crystal	symmetry	case	theory	atomic volume [Å³/atom]	experiment
Ga2SbSe	P4/mmm	-	r2SCAN+rVV10	21.8	-
mercury gallium selenide (HgGa2Se2)	R-3m	-	optB86b-vdW	27.1	-
Ti2SbTe2	R-3m	-	r2SCAN+D4	25.5	-
cobalt copper germanide (Co2CuGe2)	Pmma	-	r2SCAN	12.6	-
silver titanium sulfide (AgTi48S24)	Pm	no spin	r2SCAN	14.8	-
Na-Ag-Bi compound NaAgBi	P-6m2	-	r2SCAN	25.2	-
ZnSr2AsN	P4/mmm	-	r2SCAN+rVV10	21.5	-
Sc-Ti-Ni compound Sc3TiNi4	P4/mmm	-	r2SCAN	15.1	-
Y3TaO7	C2221	no spin	r2SCAN	13.3	Y3TaO7 (C2221): volume 13.17 Å³/atom (diffraction)
Cu3AlSe4	I-42m	-	r2SCAN+rVV10	20.7	-
Ti5Al2CN2	R3m	-	r2SCAN	12.6	-
FeAlGe	I4mm	-	r2SCAN	13.1	-
potassium silver vanadium selenide (K2AgVSe4)	Fddd	-	r2SCAN+rVV10	28.0	volume 28.67 Å³/atom (diffraction)
GdF3 (gadolinium trifluoride)	Fm-3m	-	r2SCAN	11.0	-
Co2P-type FeMnP	-	-	r2SCAN	11.6	-
Ta8LuLa7O8N16	Cm	-	HSE06	13.0	-